DFT results

- tetragonal hafnia: MACE-MPA-0 (machine-learned potential) energy relative to the C2/m structure 0.62 meV/atom
- gadolinium dodecaboride (Fm-3m): PBEsol net magnetic moment 0.53 μB per atom
- ordered Cd0.25Zn0.75O (Cm), -2% biaxial strain parallel to (100): PBEsol lattice constant a 22.66 Å, lattice constant b 3.236 Å, lattice constant c 5.681 Å, density 6.131 g/cm³, mean distance to the nearest neighbour 1.983 Å, shortest distance from Cd to its first shell of neighbours 2.145 Å
- antimony triselenide (Pnma), +0.75% biaxial strain parallel to (100): PBE+D3(BJ) lattice constant a 11.60 Å, lattice constant b 4.019 Å, lattice constant c 11.40 Å, density 6.007 g/cm³, mean distance to the nearest neighbour 2.690 Å, shortest distance from Se to its first shell of neighbours 2.637 Å [experiment: Sb2Se3 (Pnma): a = 11.781, b = 3.977, c = 11.631 Å (powder X-ray diffraction, on the paper's own axes); unstrained Sb2Se3 (Pnma): density 5.81 g/cm³ (300 K)]
- ScBN2 (P-3m1), on the lattice of AlBN2: rVV10 (remark: doubtful) density of states within about 0.2 eV of the Fermi level 0.532 states/eV per atom
- NbMo2CrN4 (P2/m), +0.75% uniaxial strain along [100]: PET-OMat-S (machine-learned potential) energy relative to the unstrained cell 0.630 meV/atom, uniaxial stress, positive in tension 2.694 GPa
- C2HfW3 (P6_3/mmc), +2% biaxial strain parallel to (0001): PBEsol lattice constant a 3.099 Å, lattice constant c 19.40 Å, density 15.52 g/cm³, mean distance to the nearest neighbour 2.282 Å, shortest distance from Hf to its first shell of neighbours 3.024 Å, longest distance from Hf to its first shell of neighbours 3.099 Å
- vacancy-ordered double perovskite rubidium hexabromostannate (Fm-3m), -1.5% biaxial strain parallel to (001): CHGNet 0.3.0+D3(BJ) (machine-learned potential) energy relative to the unstrained cell 0.622 meV/atom, mean in-plane stress, positive in tension -0.193 GPa
- N2TaV (P-6): LAK (remark: doubtful) density of states within about 0.4 eV of the Fermi level 0.243 states/eV per atom
- BTO (Pm-3m), in the PbTiO3 lattice: HSE06 computed band gap 3.25 eV [experiment: unstrained BaTiO3 (Pm-3m): band gap 3.41 eV (thermal gap from high-temperature equilibrium conductivity (above 600 C), conductivity minimum vs PO2)]
- tantalum nitride (P6_3/mmc), in the TcN lattice: r2SCAN mean distance to the nearest neighbour 2.146 Å, mean distance from the Ta site to its 6 nearest neighbours 2.146 Å
- Janus SnSSe (P3m1): optB88-vdW volume 25.4 Å³ per atom
- Ge2HfO16SiSn4 (Fmmm), +1.2% [001]/[010] shear strain: r2SCAN hole mass (harmonic mean over directions) 1.889 m_e, energy relative to the unstrained cell 0.265 meV/atom, shear stress 0.660 GPa
- C5PbSi4 (R3m): GFN1-xTB (tight binding) hole mass (harmonic mean over directions) 1.493 m_e, shear modulus (Hill average) 113.6 GPa, Young's modulus (Hill average) 281.5 GPa, elastic constant C11 350.0 GPa, elastic constant C12 112.0 GPa
- Ge3Si (P-4m2), +2% uniaxial strain along [001]: PBEsol volume 22.4 Å³ per atom
- trigonal barium disilicide: r2SCAN (remark: without LO-TO splitting) highest zone-center phonon frequency 402 cm⁻¹ [experiment: BaSi2 (orthorhombic, Pnma): highest zone-centre phonon 486 cm⁻¹ (film, Raman microscopy)]
- As3B7InP5 (Cm): PET-OMAD-S (machine-learned potential) (remark: without LO-TO splitting) highest zone-center phonon frequency 774 cm⁻¹
- cristobalite-type AlPO4 (I-4): PBE (remark: without LO-TO splitting) highest zone-center phonon frequency 1083 cm⁻¹
- ZrTiCo2Si4 (Pm), +3% biaxial strain in the (100) plane, other dimensions held: PBEsol density of states within about 0.2 eV of the Fermi level 0.548 states/eV per atom, energy relative to the unstrained cell 28.75 meV/atom, mean in-plane stress, positive in tension 10.86 GPa
- Al3O6Sc (R-3), in the GaAl3O6 lattice: MACE-MPA-0+D3(BJ) (machine-learned potential) shear modulus (Hill average) 109.8 GPa, Young's modulus (Hill average) 283.9 GPa, elastic constant C11 446.3 GPa, elastic constant C12 162.3 GPa, elastic constant C13 136.1 GPa, elastic constant C33 321.5 GPa
- Ag2AuPd (Pmm2): PET-MAD-S 1.6 (machine-learned potential) lowest optical phonon at the zone centre (negative if imaginary) 60.90 cm⁻¹
- In4Ga3P2As5 (R3m), +1.2% biaxial strain in the (0001) plane: PBE lattice constant a 4.245 Å, lattice constant c 71.86 Å, density 4.908 g/cm³, mean distance to the nearest neighbour 2.546 Å, shortest distance from Ga to its first shell of neighbours 2.483 Å, longest distance from Ga to its first shell of neighbours 2.568 Å
- Cd2HgS2Se (P3m1): PBEsol0 computed smallest direct gap 1.510 eV
- ordered PbS0.75Se0.25 (R-3m), (0001) biaxial strain, ε∥ = -3%, ε⊥ = 0: PBE0 computed band gap 0.71 eV
- Ni7Si16V6 (Fm-3m): PBE net magnetic moment 0.00 μB per atom
- AlCoCu2 (Immm), -0.75% biaxial strain parallel to (001): PBEsol density of states within about 0.2 eV of the Fermi level 0.670 states/eV per atom, mean Fermi velocity 3.426 10⁵ m/s, energy relative to the unstrained cell 1.656 meV/atom, mean in-plane stress, positive in tension -2.954 GPa
- Ta2MoCo9 (R3m), +0.8% biaxial strain in the (0001) plane: MACE-MPA-0 (machine-learned potential) volume 12.1 Å³ per atom
- PbCdSe2 (Pmn21): rev-vdW-DF2 (remark: doubtful: the gap is so narrow that the bands may be crossed or inverted) computed band gap 0.10 eV
- ZnGd (Pm-3m): LDA density 8.680 g/cm³, mean distance to the nearest neighbour 3.024 Å, lattice constant a 3.492 Å, mean distance from the Zn site to its 8 nearest neighbours 3.024 Å [experiment: density 7.923 g/cm³ (CsCl type, powder, 302 K, X-ray diffraction), a = 3.609 Å (CsCl type, 298 K)]
- Co5CuPt2 (P3m1), +1.5% biaxial strain parallel to (0001): PBEsol volume 12.2 Å³ per atom
- Hg6O7Si2, ultrathin sheet, +2.4% uniaxial strain along the shortest lattice vector: PBE energy relative to the unstrained cell 0.514 meV/atom, uniaxial stress, positive in tension 0.300 N/m
- Hf2S4Se2Ti (P-3m1): PBE+D3(BJ) volume 21.3 Å³ per atom